DFT results

trigonal ScCu2GaO4 (No. 164) | PET-OMat-S (machine-learned potential) | atomic volume: 12 Å³ per atom
cubic AgCoZnGa (No. 216) | MS-PBEl | atomic volume: 14 Å³ per atom
rhombohedral HfSn2S6 (No. 148), at 2 GPa | optB86b-vdW | atomic volume: 22 Å³ per atom
ZrAuZn (I4mm) | DFT (LDA) | atomic volume: 17 Å³ per atom
tetragonal LiNiP (No. 129) | DFT-PBEsol | atomic volume: 13 Å³ per atom
trigonal PtSSe (No. 156), at 6 GPa | rev-vdW-DF2 | atomic volume: 18 Å³ per atom
tetragonal TaPd (No. 129) | PET-OMat-S (machine-learned potential) | atomic volume: 17 Å³ per atom
rhombohedral BaSrPdGa (No. 160), at 4 GPa | DFT-r2SCAN | atomic volume: 31 Å³ per atom
tetragonal Nb2MoPt (No. 123) | DFT-PBEsol | atomic volume: 16 Å³ per atom
RbNaCdS2 (I-4m2) | DFT-HSE06 | atomic volume: 27 Å³ per atom
CdHgS2 (Pmc21) | DFT-PBEsol | atomic volume: 25 Å³ per atom
BaCaAg2As2 (P-3m1), -2% biaxial strain in the (11-20) plane | LDA+SOC | atomic volume: 22 Å³ per atom
monoclinic Pt2AgAu (No. 10), +1% biaxial strain in the (001) plane | DFT-HSE06 | atomic volume: 16 Å³ per atom
L12 MnPt3 (Pm-3m) | DFT-PBEsol | atomic volume: 15 Å³ per atom [observed: volume = 14.83 Å³/atom (diffraction)]
monoclinic Ba4AsI5 (No. 12) | DFT-HSE06 | atomic volume: 50 Å³ per atom
hexagonal SrPd2In (No. 194), +1% uniaxial strain along [11-20] | PET-OMat-S (machine-learned potential) | atomic volume: 24 Å³ per atom
monoclinic Mg2NiN2 (No. 12), -1.5% biaxial strain in the (001) plane | DFT-r2SCAN | atomic volume: 12 Å³ per atom
hexagonal CaAuP (No. 194) | DFT-PBEsol | atomic volume: 20 Å³ per atom [observed: volume = 20.47 Å³/atom (diffraction)]
cubic Ag3PS4 (No. 215), +1% biaxial strain in the (111) plane | PET-MAD-S 1.6 (machine-learned potential) | atomic volume: 22 Å³ per atom [observed: unstrained Ag3PS4 (Pmn21): volume = 21.32 Å³/atom (diffraction)]
tetragonal LaInN (No. 129) | rMS-RPBEl | atomic volume: 27 Å³ per atom
orthorhombic SnS2 (No. 61) | PET-MAD-S 1.6 (machine-learned potential) | atomic volume: 22 Å³ per atom
rock-salt HfN, -1.2% uniaxial strain along [111] | DFT-PBEsol | atomic volume: 11 Å³ per atom [observed: unstrained HfN (Fm-3m): volume = 11.53 Å³/atom (diffraction)]
delafossite PdCoO2 (R-3m), at 5 GPa | SevenNet-l3i5 (machine-learned potential) | atomic volume: 11 Å³ per atom
bct Si (No. 139), +0.75% uniaxial strain along [001] | CHGNet 0.3.0 (machine-learned potential) | atomic volume: 22 Å³ per atom [observed: unstrained Si (Fd-3m): volume = 20.02 Å³/atom (diffraction)]